Simulation summary

MnBAsO in Pmc2$_{1}$; PBEsol+DMFT; largest lasting moment of a d shell in the paramagnet: 4.531 μB; largest instantaneous moment of a d shell: 4.586 μB
Pd$_{8}$Al in I4/mmm; DFT (r2SCAN); reflectance at 589 nm: 67.56 %; refractive index at 589 nm: 2.190; extinction coefficient at 589 nm: 4.103; refractive index at 193 nm: 1.022; extinction coefficient at 193 nm: 1.605
cubic SiP$_{2}$; TM; volume: 15.1 Å³/atom; vs measured: volume = 15.36 Å³/atom (diffraction)
HgI in F$\bar{4}$3m, at 0.5 GPa; mTASK; calculated band gap: 0.00 eV; vs measured: HgI (I4/mmm): band gap = 2.37 eV (at 300 K, by optical absorption, on a single crystal)
BaSrSc$_{2}$F$_{10}$ in C2; HSE06+BSE; binding energy of the lowest direct exciton: 3.201 eV; energy of the lowest bright exciton: 6.697 eV; refractive index at 589 nm with excitons: 1.509
AuNiGa2 in P3m1; PET-OMat-S (machine-learned potential); lowest optical phonon at the zone centre (negative if imaginary): 39.29 cm⁻¹
Nb$_{3}$Mo$_{13}$ in Amm2; DFT (r2SCAN); volume: 16.0 Å³/atom
Mg$_{8}$SeTe$_{7}$ in Fmm2, +1.5% biaxial strain in the (100) plane, other dimensions held; WC; calculated band gap: 2.17 eV